First-principles data

According to r²SCAN, tetragonal MnFeAs (space group P4/nmm) has a largest local moment of 3.95 Bohr magnetons and an absolute value of the spin polarization at E_F of 0.0 %. In experiments on it, the ordered moment is 3.6 μB (Cu2Sb type, for Mn, M(II) site, mainly Mn).

According to r²SCAN, KCuIO5 (space group C2/c) has a heat of formation of -0.75 eV/atom.

According to r2SCAN linear response, Monte Carlo, CsFeO2 (cesium iron oxide) (space group P212121, no. 19) has a Néel point calculated by the linear-response method of 1057 K.

At the r2SCAN+rVV10 level, CuTe2I (space group P21/c, no. 14) shows a ρ_calc of 5.90 g/cc, an energy above the convex hull of competing phases of -24 meV atom⁻¹ and a cohesive energy (E_coh) of 2.79 eV/atom.

At the r2SCAN+rVV10 level, FeSbTe (space group P21/c, no. 14) shows a ρ_calc of 8.39 g/cc, an energy above the convex hull of competing phases of 65 meV atom⁻¹ and a cohesive energy (E_coh) of 3.42 eV/atom. As measured, FeSbTe (P21/c) has a density of 7.97 g/cm³ (arsenopyrite type, 298 K, X-ray density).

At the r²SCAN level, Ta5SnSi2 (space group Fmmm) shows a calculated band-gap energy of 0.00 eV.

At the r2SCAN+D4 level, LuO(NO3) (space group Pcca, no. 54) shows a mean atomic volume of 11.1 A^3/atom.

At the r2SCAN+U level, Rb5Co2F12 (rubidium cobalt fluoride) (space group P-1, no. 2) shows a heat of formation of -2.60 eV/atom.

According to r2SCAN+U, triclinic FeVO4 (space group P-1) has a largest local moment of 3.99 Bohr magnetons, a μ_0M of 0.00 T and a FM stabilisation energy against the most favourable competing order of -10 meV per magnetic atom. As measured, FeVO4 (P-1) has an ordered moment of 4.51 μB (for Fe, the largest of three sites, along the ellipse's major axis, at 2 K, by neutron diffraction).

According to r²SCAN, Hf3Ta2Ir3 (space group P4mm) has a calculated band-gap energy of 0.00 eV.

According to r2SCAN+U fit to orders, spinel MnFe2O4 (space group Fd-3m, no. 227) (transition: Curie) has a Curie-Weiss temperature from energy mapping of -810 K, a magnon bandwidth from energy mapping of 101 meV and a spin-wave stiffness D from energy mapping of 363 meV Å². Experiment gives MnFe2O4 (Fd-3m) a Curie-Weiss temperature of 580 K (spinel, polycrystal, magnetic susceptibility).

According to HSE, AgZn2InS4 (silver zinc indium sulfide) (space group Pc, no. 7) has a calculated band-gap energy of 2.25 eV. Experimentally, Ag0.5In0.5ZnS2 (alloy) has an optical gap of 1.95 eV (solid solution of ZnS and AgInS2).